First-principles data

We ran SevenNet-l3i5 (machine-learned potential) on Sc5Co4Si (P4/mmm) (remark: without LO-TO splitting) and found that its maximum zone-center phonon frequency (no LO-TO splitting) is 295 cm-1.
We ran r2SCANh on Na₂S₄TaV (P6̄) (remark: doubtful: it includes the strain energy of another functional's geometry) and found that its ΔE vs. P6̄m2 order is -6.856 meV/atom.
When YRu (Pm-3m) is calculated with r2SCAN, the density of states N(E) averaged over approximately EF ± 0.2 eV is 0.676 states/eV per atom and the average electron speed at the Fermi level is 6.902 10⁵ m/s.
When Fe6BSi2 (P-62m) (+3% biaxial strain in the (0001) plane, other dimensions held) is calculated with PBEsol, the magnetic moment per atom is 1.4 μB/atom.
We ran WC on Cu₄NiPt₂Rh (I4/mmm) (biaxially strained by -1% in the (001) plane) and found that its density of states N(E) averaged over approximately EF ± 0.2 eV is 1.403 states/eV per atom.
We ran r2SCAN on NaCrHfTe4 (Cm) (no spin) and found that its ρ_calc is 6.377 g/cc and its average nearest-neighbor distance is 2.803 Å.
When AuMn₄Tb (F4̄3m) is calculated with PBEsol (remark: not the ground state), the magnetic moment per atom is 2.2 μB/atom.
We ran r2SCAN on GeOs₄P₃Sr₂ (Amm2) (under 9 GPa) and found that its unit cell dimension a is 5.793 Å, its b lattice parameter is 5.793 Å, its c-axis length is 10.07 Å, its ρ_calc is 10.83 g/cc, its average nearest-neighbor distance is 2.492 Å and its shortest bond length from Os to its first coordination sphere is 2.308 Å.
When C₃Si₂ (R3m) (under 2 GPa) is calculated with r2SCAN+rVV10 (remark: doubtful: the cell's symmetry or starting geometry may have kept it from a lower structure), the volume is 10 Å^3/atom.
We ran HSE06 on SrY2S3 (P-3m1) (P3m1 order with 17% unlike pairs) and found that its calculated VBM–CBM gap is 0.0 eV.
We ran SCAN on ScIr2Cd (Fm-3m) (on the lattice of ScIr2In) and found that its calculated VBM–CBM gap is 0.0 eV.
When ilmenite-type MgGeO3 (R-3) (-0.5% uniaxial strain along [0001]) is calculated with rigid-ion Morse (force field), the volume is 10 Å^3/atom. In experiments on unstrained MgGeO3 (R-3), the volume is 9.67 Å³/atom (diffraction).